First-principles data

| crystal | space group | system | method | remark | result | experimental value |
|---|---|---|---|---|---|---|
| zinc rhenium nitride Zn4ReN5 | I-4, #82 | elements: metals | DFT-HSE06 | - | energy of the cheapest swap of two unlike atoms 4.83 eV | - |
| iron manganese silicide Fe2MnSi | Fm-3m, #225 | - | DFT-r2SCAN | - | density 7.49 g/cm³; energy above competing phases 85 meV/atom; cohesive energy 4.49 eV/atom; states at Fermi level 0.58 per eV per atom | - |
| Zr36Au17C18P | P-6m2, #187 | - | DFT-r2SCAN | - | net magnetic moment 0.00 μB/atom | - |
| Sc6GeC2Se3 | C2/m | - | DFT-r2SCAN | - | volume 17.9 Å³/atom | - |
| zirconium lead carbide Zr4Pb3C2 | P-6m2, #187 | - | DFT-r2SCAN | - | shear modulus 58 GPa; Young's modulus 143 GPa | - |
| Zn4TiGe2SiN8 | P21, #4 | - | a hybrid's calculation of manganese's light (HSE06 ΔSCF on r2SCAN+U's structure, scaled to measurement) | - | energy of Mn²⁺'s emission 2.03 eV | - |
| BaLa12Mn3Al4S28 | P3, #143 | (02-21) surface | DFT-r2SCAN | may be polar | surface energy 0.67 J/m2 | - |
| MgZn3TeS3 | Cm | - | r2SCAN+rVV10 | - | shear modulus 27 GPa; Young's modulus 72 GPa | - |
| CuMgBe2AlO5 | R3m, #160 | - | TASK | - | calculated excess of the least direct gap over the band gap in TASK 0.03 eV | - |
| calcium rhodium arsenide CaRh4As2 | P42/mnm, #136 | - | DFT-r2SCAN | - | density 8.80 g/cm³; energy above competing phases 35 meV/atom; cohesive energy 4.91 eV/atom; states at Fermi level 0.51 per eV per atom | - |
| sodium bismuth molybdenum oxide NaBiMo2O8 | I-4, #82 | (1 0 0) surface | r2SCAN+rVV10 | - | surface energy 0.77 J/m2 | - |
| Ge2S3 | P-31m, #162 | - | DFT-HSE06 | - | calculated least direct gap 3.25 eV; calculated band gap with spin-orbit coupling 3.25 eV; density 2.78 g/cm³; energy above competing phases 21 meV/atom | - |
| CsBa3I6 | P21/m | - | r2SCAN+rVV10 | - | calculated band gap 0.35 eV | - |
| bismuth titanium ruthenium oxide BiTiRuO6 | P312, #149 | (2-1-12) surface | DFT-r2SCAN | - | surface energy 0.82 J/m2 | - |
| PrCuO2 | P63/mmc | - | DFT-r2SCAN | - | volume 17.7 Å³/atom | PrCuO2 (R-3m): volume = 17.34 Å³/atom (diffraction) |
| Na4Li3Ba8AgTe8F8 | Pmm2, #25 | - | r2SCAN+rVV10 | - | density 5.04 g/cm³; energy above competing phases 29 meV/atom; cohesive energy 4.32 eV/atom | - |